formula	space group	system	theory	calculated direct band gap [eV]	lab value
Bi₂AlSc	R3m	-	GGA-PBE	0.487	-
Mo₂S₃Se	-	two-dimensional (2D) nanosheet, uniaxial strain ε_xx = +1.5%, x ∥ shortest lattice vector	SCAN	1.611	-
GeSi3O8	C2/m	+1% uniaxial strain along [001]	HSE06 hybrid DFT	5.784	-
AlBN₂	Pm	(001) biaxial strain, ε_∥ = +2.4%, ε_⊥ = 0	rev-vdW-DF2	2.997	-
Mg3PAs	Cmme	+2.4% uniaxial strain along [001]	HSE06 hybrid DFT	1.215	-
W₄SeS₇	R3m	-0.5% (0001) biaxial strain	HSE06@PBE	2.032	-
HgCdSnSe₃	P3m1	-	HSE06 hybrid DFT	1.249	-
Ag₂KCs₃Sb₂	Pm	-	PBE+D3	1.100	-
rutile GeO2	P42/mnm	-	DFT-LDA	1.319	band gap 4.68 eV (rutile, 10 K, optical absorption)
Zr₄SSe₇	-	two-dimensional (2D) nanosheet, under an in-plane biaxial strain of +3%	WC	0.837	-
WSTe	Cm	under uniaxial strain of -2.4% in the [100] direction	HSE06 hybrid DFT	1.792	-
alpha-CsCl	Pm3̄m	-	HSE06@PBE	6.652	band gap 8.2 eV
half-Heusler PtTiGe	F4̄3m	-	LDA+SOC	1.495	-
BiSbTe₃	-	two-dimensional (2D) nanosheet	DFT-LDA	0.973	-
LaB₂O₄Cl	P1̄	P = 4 GPa	GGA-PBEsol	4.888	-
GaTlSSe	P6̄m2	-	r2SCAN+rVV10	0.701	-
Ti₂SrBaO₆	Fm3̄m	(001) biaxial strain, ε_∥ = +4.5%, ε_⊥ = 0	GGA-PBE	1.546	Ti2SrBaO6 (alloy, Pm-3m): smallest direct gap 3.96 eV (film, optical transmittance)
Sb₂O₃	P3̄m1	P = 3 GPa	HSE06@PBE	1.516	Sb2O3 (orthorhombic, Pccn) at ambient pressure: optical gap 3.3 eV
SnSi₁₃	R3	-	GGA-PBEsol	1.294	-
SnCdTl₂Te₄	I4̄2m	under uniaxial strain of +0.75% in the [110] direction	GGA-PBE	0.594	-
Mo₄S₄SeTe₃	Pm	(001) biaxial strain, ε_∥ = +1%, ε_⊥ = 0	r2SCAN+D3(BJ)	1.092	-
ferroelectric orthorhombic HfO₂	-	(001) biaxial strain, ε_∥ = -3.6%, ε_⊥ = 0	HSE06@PBE	6.389	unstrained HfO2 (phase not stated): smallest direct gap 5.9 eV
Ga₂AlIn₃P₃As₃	P31m	(0001) biaxial strain, ε_∥ = +1%, ε_⊥ = 0	HSEsol	0.528	-
Al₃GaO₆	R3	-	HSE06@PBE	6.360	Al3GaO6 (alloy, R-3c): band gap 7.88 eV (film, XPS energy-loss onset)